First-principles data

1. (001)-oriented HfGa2-type Al2Ti surface, d_slab = 12.1 Å: r2SCAN meta-GGA work function Φ 4.35 eV
2. cubic Hf3N4 [I-43d]: DD-RSH-CAM computed max. energy gap near E_F 1.874 eV, computed energy of the lowest unoccupied state relative to the highest occupied state 1.874 eV; vs measured: band gap = 1.8 eV (at an unstated temperature, by x-ray absorption and emission)
3. Pd4LaP2 [#136], point defect As_P, 1 out of 8: r2SCAN meta-GGA a-axis lattice constant 7.857 angstrom, unit-cell edge length c 3.827 angstrom, average nearest-neighbor distance at the 6-coordinate dopant site 2.585 angstrom, change in average atomic volume 0.793 %
4. Mg2Rh6C [Fm-3m], (111) surface, 13.6 Å film: r2SCAN+D3(BJ) work function Φ 4.69 eV
5. ScPt4Al3 [R-3m], (11-20) surface, 10.7 Å film: r2SCAN meta-GGA mean nearest-neighbor separation 2.559 angstrom, film thickness t from the outermost nuclear positions 8.588 angstrom, shortest interatomic distance 2.504 angstrom
6. La5BaSb6 [#12], point defect K_La (site 3 of 3), 1 out of 15: r2SCAN meta-GGA a-axis lattice constant 8.180 angstrom, lattice parameter b 14.12 angstrom, unit-cell edge length c 8.124 angstrom, average nearest-neighbor distance at the 6-coordinate dopant site 3.460 angstrom, change in average atomic volume 0.826 %
7. As2SSe2 [#166], neutral point defect Li_i, 35-atom cell, μ_i = μ_i(pure element): rev-vdW-DF2 energy of formation -0.84 eV
8. TiWNb2O8 [#65]: HSE06 hybrid DFT (remark: doubtful: it includes the strain energy of another functional's geometry) ΔH_f -2.52 eV/atom